DFT results

NiAs-type nickel polonide / DFT-r2SCAN / closest Ni–Ni contact distance 2.68 angstrom / NN Ni–Po separation 2.76 angstrom
ZnAu₂Ag₂ in C2/c / DFT-r2SCAN / average Ag Bader charge 0.11 e / average Au Bader charge -0.39 e / average Zn Bader charge 0.56 e
Sc8FeSn2 in Immm / DFT-r2SCAN / Fe-site V_zz 3.66 ×10²¹ V/m² / iron electric field gradient (EFG) asymmetry parameter 0.66 / Sn-site V_zz -3.75 ×10²¹ V/m² / tin electric field gradient (EFG) asymmetry parameter 0.31
VSnTe₄ in C2/m / r2SCAN+rVV10 / occupied Te 5s band center relative to the Fermi level -10.86 eV / 5p-projected electron count per Te site in the occupied bands 4.3 / occupied Te 5p band center relative to the Fermi level -2.37 eV
CuCo₂Hf₃ in Cmmm / DFT-r2SCAN / volume-normalized absorption cross section of a small nanosphere in water (400–700 nm) 14 μm²/μm³ / volume-normalized absorption cross section of a small nanosphere in water (700–1350 nm) 7.3 μm²/μm³
K2CdGeSe4 in I-4 / r2SCAN+rVV10 / atomic volume 29.8 Å3/atom
AuAg₂ in Cmcm / DFT-r2SCAN / interband contribution to ε_2 at 3 eV 5.0 / interband contribution to ε_2 at 5 eV 4.0
AuRb₃S₂ in R3̄c / r2SCAN+rVV10 / 4p-projected electron count per Rb site in the occupied bands 6.0 / occupied Rb 4p band center relative to the valence band maximum -10.73 eV / 5d-projected electron count per Au site in the occupied bands 9.6 / occupied Au 5d band center relative to the valence band maximum -3.14 eV / 3p-projected electron count per S site in the occupied bands 5.2 / occupied S 3p band center relative to the valence band maximum -1.26 eV
Heusler ScCu2In in Fm-3m / DFT-r2SCAN / average Sc Bader charge 1.51 e / average Cu Bader charge -0.66 e / average In Bader charge -0.18 e
MnNa₂Cl₄ in Cmmm / r2SCAN+U+rVV10 / NN Mn–Cl separation 2.54 angstrom / NN Na–Cl separation 2.75 angstrom
ZnCo₂V in P4/mmm / DFT-r2SCAN / maximum spin moment within an atomic sphere 1.30 Bohr magnetons
Ga2VMoO6 in C2/c / r2SCAN+U shifted to the HSE06 gap / long-wavelength refractive index 2.02 / ion-clamped dielectric constant 4.07 / 589 nm refractive index 2.13 / birefringence Δn at long wavelengths 0.074 / birefringence at 589 nm 0.186 / photon energy at which the direct absorption coefficient reaches 1 μm⁻¹ 2.32 eV
Zn₂Au₂Ba₃Sb₄ in P3̄m1 / r2SCAN+rVV10 / volume-normalized absorption cross section of a small nanosphere in water (400–700 nm) 12 μm²/μm³ / volume-normalized absorption cross section of a small nanosphere in water (700–1350 nm) 1.7 μm²/μm³
GdKGeSe₄ in P2₁ / r2SCAN+rVV10 / Weiss temperature θ_W -0.62 K
CrFeLaCaO₆ in Pc / r2SCAN+U shifted to the HSE06 gap / calculated absorption onset relative to the band gap 0.02 eV / photon energy at which the direct absorption coefficient reaches 10 μm⁻¹ 2.32 eV / α_dir(589 nm) 0.00 per μm / η_max of an ideal 0.5 μm thick solar cell (direct transitions only) 18.7 %
magnesium iodate (Mg(IO₃)₂) in P2₁ / DFT-r2SCAN / dE_g/dP -48.2 meV/GPa / calculated slope of E_g versus the natural logarithm of volume 1.26 eV / calculated direct-gap volume deformation potential a_V 0.73 eV / K 26.2 GPa [measured: bulk modulus 22.2 GPa (powder, high-pressure XRD)]
CsFeCl3·2H2O in Pcca / r2SCAN+U / average spin moment per Fe atom including induced moments 4 Bohr magnetons
cubic perovskite CoTlF₃ / r2SCAN+U / average spin moment per Co atom including induced moments 3 Bohr magnetons
LaIrSe3 in Pnma / DFT-r2SCAN / average volume of lanthanum atoms by Bader partitioning 20.9 Å3 / average volume of iridium atoms by Bader partitioning 17.8 Å3 / average volume of selenium atoms by Bader partitioning 24.4 Å3
Nb₄GaTe₆Se₂ in Imm2 / r2SCAN+rVV10 / 4s-projected electron count per Ga site in the occupied bands 1.2 / occupied Ga 4s band center relative to the valence band maximum -7.30 eV / 4p-projected electron count per Ga site in the occupied bands 1.9 / 4d-projected electron count per Nb site in the occupied bands 4.2 / occupied Nb 4d band center relative to the valence band maximum -2.25 eV / 5s-projected electron count per Te site in the occupied bands 1.7
Pd₃Mg₂P in R3̄m / DFT-r2SCAN / Mg-site V_zz -1.36 ×10²¹ V/m² / magnesium electric field gradient (EFG) asymmetry parameter 0.00 / absolute value of eQV_zz/h at the magnesium nucleus 6.55 MHz / Mg NQR frequency ν_NQR (highest line) 1.97 MHz / P-site V_zz -1.54 ×10²¹ V/m² / phosphorus electric field gradient (EFG) asymmetry parameter 0.00
NbVP in P-62m / DFT-r2SCAN / Drude plasma frequency 1.85 eV / √⟨v_F²⟩ 2.32 ×10⁵ m/s / ρλ 34.7 ×10⁻¹⁶ Ω m² / smallest intraband plasma frequency 1.61 eV / plasma frequency along the direction where it is highest 2.25 eV / ρλ product along the best axis 22.1 ×10⁻¹⁶ Ω m²
Ni₂Ti₂La in I4/mmm / DFT-r2SCAN / λ_dip (reflectance) 420 nm / reflectance at the dip minimum 48 %
Er4Ir7Ge6 in Im-3m / DFT-r2SCAN / ħω_p (intraband, unscreened) 2.58 eV / energy of the lowest plasmon mode 17.78 eV / solar absorptance of an opaque sample 54 % / daylight transmittance of a 10 nm film 19 % / interband ε_2 averaged over 800–2500 nm 11
YCaKBr₆ in P3̄1c / r2SCAN+rVV10 / conduction-band effective mass 5.00 m_e
Sr2AuGe in P21/m / DFT-r2SCAN / Drude plasma frequency 2.46 eV / √⟨v_F²⟩ 3.49 ×10⁵ m/s / ρλ 30.2 ×10⁻¹⁶ Ω m² / smallest intraband plasma frequency 1.44 eV / plasma frequency along the direction where it is highest 3.42 eV / ρλ product along the best axis 16.4 ×10⁻¹⁶ Ω m²
NbSrBa₂O₆ in P2₁/c / DFT-r2SCAN / NN Nb–O separation 1.99 angstrom / NN Sr–O separation 2.44 angstrom / NN Ba–O separation 2.68 angstrom
Ga₂ZnY₆ in Immm / DFT-r2SCAN / hyperbolic window width 0.00 eV / interband ε_2 averaged over 800–2500 nm 35
InHg₃Ba₄ in I4/mmm / DFT-r2SCAN / ε_1 at 633 nm -8.2 / imaginary part of the dielectric function at 633 nm 12
Ac2RhSi3 in Fmmm / DFT-r2SCAN / L* (CIELAB colour) 75 / colour parameter a* -2 / CIELAB b* (+ yellow, − blue) 2 / C* (CIELAB color) 3
Co₂NbB in P2₁/c / DFT-r2SCAN / 4d-projected electron count per Nb site in the occupied bands 4.2 / occupied Nb 4d band center relative to the Fermi level -3.03 eV / 3d-projected electron count per Co site in the occupied bands 7.8 / occupied Co 3d band center relative to the Fermi level -2.47 eV / 2p-projected electron count per B site in the occupied bands 2.7 / occupied B 2p band center relative to the Fermi level -4.15 eV
ZnDyCsTe₃ in Cmcm / r2SCAN+rVV10 shifted to the HSE06 gap / refractive index at 589 nm for light polarized along a 2.96 / refractive index along the b axis at 589 nm 2.62 / index of refraction for c-polarized light (589 nm) 2.87